Simulation summary

compound	symmetry	case	theory	remark	result	expt.
Ag2GeS3	Cmc21	-	HSE06 hybrid DFT	-	computed direct band gap 1.86 eV	smallest direct gap 2.13 eV (powder, UV-vis diffuse reflectance)
L12 TiRh₃	-	-	rev-vdW-DF2	-	formation enthalpy -0.6 eV per atom	-
ZnAl2O4 spinel	Fd-3m	-	PBE+D3	-	a-axis length 8.118 Å	a = 8.086 Å (spinel, X-ray diffraction)
B2 TlBr	-	-	r2SCAN+rVV10	without LO-TO splitting	highest phonon wavenumber at q = 0 (without LO–TO splitting) 45 cm^-1	zone-centre TO phonon 43 cm⁻¹ (table mostly at 300 K)
C15 CaAl2	Fd-3m	-	vdW-DF-cx	-	a-axis length 7.954 Å	a = 8.04 Å (C15 (Cu2Mg type), diffraction)
Cr3B4	Immm	-	vdW-DF3-opt2	-	site-resolved spin magnetic moment of Cr 0.00 Bohr magnetons	-
ZnSc₂S₄ thiospinel	-	-	optB88-vdW	-	volume 21 Å^3/atom	-
α-MnS	Fm-3m	on the r2SCAN structure	G0W0 from r2SCAN+U	-	computed band gap 3.6 eV	-
KCl	-	-	BLYP	-	zone-center TO phonon frequency 118 cm^-1	zone-centre TO phonon 142 cm⁻¹ (infrared reflectivity oscillator fit)
NaInO2	R-3m	-	r2SCAN+rVV10	-	atomisation energy per atom 4.30 eV per atom	-
Heusler Ni2NbGa	Fm-3m	-	revPBE+D3	-	volume 13 Å^3/atom	-
tetragonal BaTiO3	P4mm	on the r2SCAN structure	r2SCAN0	-	computed direct band gap 4.80 eV	smallest direct gap 3.13 eV (tetragonal, single crystal, 298 K, from k^2 extrapolation, optical absorption edge)
Mg₃(BO₃)₂	No. 58	-	DFT-LDA	of the electrons alone, at long wavelengths	refractive index n 1.71; birefringence δ 0.0206	refractive index 1.6748 (kotoite, single crystal, at 589 nm, greatest principal value, artificial crystal, prism)
CaC2-type GdC₂	-	-	r2SCAN+rVV10	-	site-resolved spin magnetic moment of Gd 6.93 Bohr magnetons	-
Heusler Pd₂MnSn	-	-	HSE06, corrected for spin-orbit coupling	-	formation enthalpy -0.7 eV per atom	-
cubic BaZrO₃	No. 221	geometry: r2SCAN	G0W0 from PBE	-	computed band gap 5.0 eV	band gap 4.74 eV (cubic perovskite, UV-visible transmittance)